First-principles data

We ran PBEsol on cubic Ba2CrNbO6 in No. 225 (remark: not the ground state) and found that its magnetic moment is 0.30 μ_B/atom.
When orthorhombic CrSnO4 in No. 65 is calculated with LDA, the magnetic moment is 0.33 μ_B/atom.
We ran vdW-DF-cx on cubic MnFeCoSi in No. 216 and found that its magnetic moment is 1.00 μ_B/atom. Measurements on it find a saturation moment per atom of 1.012 μB (5 K, SQUID magnetometry).
When orthorhombic Mn2OsSi in No. 47 (+1.2% biaxial strain in the (100) plane) is calculated with PBEsol (remark: doubtful), the magnetic moment is 0.50 μ_B/atom.
We ran PBEsol on rhombohedral SrRuPb2O6 in No. 148 and found that its magnetic moment is 0.15 μ_B/atom.
We ran r²SCAN+rVV10 on orthorhombic Mo3Mn3Ir3Si2Ge in No. 44 (remark: doubtful) and found that its magnetic moment is 0.52 μ_B/atom.
When Ba2SrRuSe6 in R-3 is calculated with PBEsol, the magnetic moment is 0.21 μ_B/atom.
We ran PBEsol on tetragonal Cs2SrMnI5Br in No. 107 and found that its magnetic moment is 0.50 μ_B/atom.
When tetragonal Co2PtNi in No. 139 is calculated with PBEsol, the magnetic moment is 1.14 μ_B/atom.
When orthorhombic copper germanate (-0.5% uniaxial strain along [010]) is calculated with PBEsol+SOC (remark: not the ground state), the magnetic moment is 0.20 μ_B/atom.
We ran LDA on cubic Fe7Pd in No. 229 and found that its magnetic moment is 2.04 μ_B/atom.
When triclinic Li2ReBr4Cl2 in No. 2 is calculated with DD-r²SCANH (remark: not the ground state), the magnetic moment is 0.33 μ_B/atom.
We ran PBEsol on hexagonal TiGe in No. 187 (on the lattice of SnGe) and found that its magnetic moment is 0.25 μ_B/atom.
When CaCrMnP2 in I-4m2 (-1.5% biaxial strain in the (100) plane) is calculated with r2SCAN, the magnetic moment is 0.86 μ_B/atom.
We ran PBEsol+SOC on CaPr2S3 in P-3m1 and found that its magnetic moment is 0.78 μ_B/atom.
We ran r2SCAN on Mg4Mn4SiGe3 in I4mm and found that its magnetic moment is 1.15 μ_B/atom.